DFT results

r2SCAN meta-GGA predicts that TlAsO₂ in Pbcm, orthorhombic has a density of 6.84 g/cm^3, a formation energy ΔE_cp relative to the most competing phases of 23 meV per atom and a cohesion energy of 3.76 eV per atom.
r2SCAN meta-GGA gives the (100) HfSrGeO₅ surface in C2/c, monoclinic a specific surface energy of 0.8 J/m2.
HSEsol predicts that PbMg7Ga16Te16Se16 in C2 has a calculated band gap of 2.2 eV.
HSE06 hybrid DFT gives apatite-type Re₃Ba₅O₁₅I a calculated direct band gap of 2.94 eV and a calculated energy gap including spin-orbit interaction of 2.79 eV.
GGA-PBEsol predicts that RhYO₃ in Pnma, orthorhombic has a K_0 of 206 GPa.
r²SCAN+rVV10, against HSE06's band edges predicts that Sb on Te's site in Cu2InAlTe4 in I-4 has a deepest defect transition level, from the nearer of the VBM and CBM of 0.19 eV and a dopant acceptor ionization energy E_A − E_V of 0.19 eV.
r2SCAN meta-GGA gives InCu₂S₃ in Fdd2, orthorhombic a density of 4.73 g/cm^3, a formation energy ΔE_cp relative to the most competing phases of -5 meV per atom, a cohesion energy of 3.71 eV per atom and a N(E_F) of 0.45 per eV per atom.
r²SCAN+rVV10 predicts that InHgCuTe₃ in I-42d, tetragonal has a density of 6.72 g/cm^3, a formation energy ΔE_cp relative to the most competing phases of 2 meV per atom and a cohesion energy of 2.78 eV per atom.
r2SCAN meta-GGA gives ordered W₀.₈₁₂₅Mo₀.₁₈₇₅ in Amm2, orthorhombic a formation enthalpy of 0.0 eV per atom.
r²SCAN+rVV10 gives Na2SnSe3 in P21/c an equilibrium crystal shape (ECS) elongation of 1.23, a Wulff shape flatness of 1.17, an area fraction of the dominant facet family in the Wulff shape of 34 %, a Wulff-averaged surface energy of 0.312 J/m2, an energy of formation for a particle 5 nanometres in size of -0.848 eV per atom and a sphericity of the Wulff shape of 0.87.
HSE06 hybrid DFT gives ordered Mg₀.₅Hg₀.₅Se in I-42d, tetragonal a calculated band gap of 1.6 eV.
r2SCAN meta-GGA gives L-Mg₂NF a density of 3.10 g/cm^3, a formation energy ΔE_cp relative to the most competing phases of 4 meV per atom and a cohesion energy of 4.29 eV per atom. As measured, it has a density of 3.07 g/cm³ (tetragonal, X-ray density, powder X-ray diffraction).
r2SCAN meta-GGA gives the (110) Mo₂ZrO₈ surface in C2/c, monoclinic a specific surface energy of 0.6 J/m2.
r2SCAN meta-GGA predicts that RuPa₃Sr₈F₄₄ in P1, triclinic has a density of 4.27 g/cm^3, a formation energy ΔE_cp relative to the most competing phases of 51 meV per atom and a cohesion energy of 4.70 eV per atom.
r2SCAN meta-GGA predicts that RhZrP in Pnma, orthorhombic has a magnetic moment of 0.0 Bohr magnetons per atom.
r²SCAN+rVV10 predicts that the (100) surface of YGeTe3 in C2/m has a specific surface energy of 0.2 J/m2.
r2SCAN meta-GGA gives CuCe₂Ge in Pmn2₁, orthorhombic a largest site-resolved magnetic moment of 1.12 Bohr magnetons, a μ_0M of 0.35 T, a modulus of the electron spin polarization P(E_F) of 78 % and an energy of the lowest non-ferromagnetic order relative to the ferromagnetic state of 18 meV per magnetic atom.
r2SCAN meta-GGA gives GaHg₂CuSe₄ in I-4, tetragonal a calculated band gap of 0.0 eV.
r2SCAN meta-GGA gives Ni₂YP₂ in I4/mmm, tetragonal a density of 6.40 g/cm^3, a formation energy ΔE_cp relative to the most competing phases of -9 meV per atom, a cohesion energy of 5.13 eV per atom and a N(E_F) of 0.30 per eV per atom.
r²SCAN+U gives BaTa2V2O11 in R-3m a calculated band gap of 3.1 eV. Experiment gives BaTa2V2O11 (R-3m) a band gap of 2.36 eV (powder, UV-vis diffuse reflectance).
r2SCAN meta-GGA predicts that CoZrGe₃ in Pbcm, orthorhombic has a shear elastic modulus of 80 GPa and a Young's modulus of elasticity of 200 GPa.
r²SCAN+rVV10 gives wittichenite Cu₃BiS₃ an atomic volume of 19 Å^3/atom. When it is measured, the volume is 19.26 Å³/atom (diffraction).
HSE06 hybrid DFT predicts that In₁₀Si₂O₁₉ in Cmc2₁, orthorhombic has a magnetic moment of 0.0 Bohr magnetons per atom.
r2SCAN meta-GGA predicts that the (001) AuLa₂ surface in Pnma, orthorhombic (remark: on (001), with the saddle 0.06 eV below the gas) has a r²SCAN barrier height E_b for dissociative chemisorption of gaseous NH₃ of 0.00 eV.
r²SCAN+rVV10 gives AlNiZr in P-62m, hexagonal a shear elastic modulus of 80 GPa and a Young's modulus of elasticity of 203 GPa.
the study of a defect (r²SCAN+rVV10, against HSE06's band edges) gives a carbon interstitial defect (Cᵢ) in Cu₂SiTe₃ in Cc, monoclinic a formation energy of the defect with the Fermi level at mid-gap, under growth conditions that favour it of 3.82 eV and an interstitial E_f at E_F = E_g/2 (elemental chemical potential) of 3.19 eV.
r2SCAN meta-GGA gives ScSiS₃ in P-31m, trigonal an atomic volume of 22 Å^3/atom.
r²SCAN+rVV10 gives SnBeAg₂Te₄ in I-4, tetragonal an atomic volume of 30 Å^3/atom.
r2SCAN meta-GGA gives Sn₃Tl₃Gd₂ in Pmmm, orthorhombic a formation enthalpy of -0.4 eV per atom.
r2SCAN meta-GGA predicts that Zr₇AgO₁₆ in P1, triclinic has a density of 6.09 g/cm^3, a formation energy ΔE_cp relative to the most competing phases of 96 meV per atom and a cohesion energy of 6.87 eV per atom.
the study of a defect (r²SCAN+rVV10, against HSE06's band edges) gives magnesium-site silver (Ag_Mg) in ordered Mg₀.₅Zn₀.₅Te in P-4m2, tetragonal a formation energy of the defect with the Fermi level at mid-gap, under growth conditions that favour it of 0.13 eV.
r2SCAN meta-GGA predicts that the (101) surface of Cu4CdZnSn2S8 in P-42m has a specific surface energy of 0.6 J/m2.